Calculated properties

When Al1 C1 Ta1 Zr1 (#164) is calculated with PBE, the density of states within about 0.2 eV of the Fermi level is 0.332 states/eV per atom.

When C1 N6 Ti7 (#166) (+2.4% uniaxial deformation along [0001]) is calculated with PBE, the lattice constant a is 2.996 Å, the lattice constant c is 52.92 Å, the density is 5.220 g/cm³, the mean distance to the nearest neighbour is 2.134 Å, the shortest distance from N to its first shell of neighbours is 2.132 Å and the longest distance from N to its first shell of neighbours is 2.169 Å.

When Mo2 N3 Nb1 (#194) is calculated with PBEsol, the density of states within about 0.4 eV of the Fermi level is 0.435 states/eV per atom and the energy relative to the P-3m1 order is 2.286 meV/atom.

We ran PBEsol on I3 P3 Sb4 (#6) (external pressure of 1 GPa) and found that its longest distance from Sb to its first shell of neighbours is 3.298 Å and its change in volume is -4.102 %.

We ran PBE on Cr1 Ni3 (#166) ((0001) plane strained biaxially by -3.6%) and found that its density of states within about 0.2 eV of the Fermi level is 1.376 states/eV per atom, its mean Fermi velocity is 2.725 10⁵ m/s, its spin polarisation near the Fermi level is -31.42 %, its largest spin moment on one atom is 0.419 μB, its energy relative to the unstrained cell is 47.23 meV/atom and its mean in-plane stress, positive in tension is -20.36 GPa.

We ran mBJ on Hf1 O8 Ti2 Zr1 (#21) (+1.5% uniaxial deformation along [010]) (remark: doubtful) and found that its hole mass (harmonic mean over directions) is 3.572 m_e.

Experimentally, Ga0.5In0.5As (alloy, F-43m) has a band gap of 0.72 eV (polycrystal, 300 K, direct, n = 5e16 to 2.5e18 cm-3, photoconductivity). When InGaAs2 (P3m1) is calculated with r2SCAN (remark: doubtful: the gap is so narrow that the bands may be crossed or inverted), the calculated smallest direct gap is 0.069 eV.

We ran r2SCAN on SnGe2 (Pnnm) and found that its formation energy is 0.4 eV per atom.

When cubic perovskite lead metastannate is calculated with PBE, the formation energy is -1.3 eV per atom.

When Ga1 In1 S3 (P61) is measured, the band gap is 2.73 eV (imaging spectroscopic ellipsometry). We ran HSE06@PBE on Ga1 In1 S3 (#161) (remark: doubtful: the step to a band edge, which was taken from another method's bands, may not hold here) and found that its calculated band gap is 0.9 eV.

Measurements on BaMnO3 (hexagonal, P63/mmc) find an ordered moment of 3 μB (for Mn, 1.8 K). We ran LDA+U on BaMnO3 (P63mc) and found that its largest spin moment on one atom is 2.972 μB.

When Ga1 Pb1 (#119) is calculated with MACE-MPA-0 (machine-learned potential), the formation energy is 0.1 eV per atom.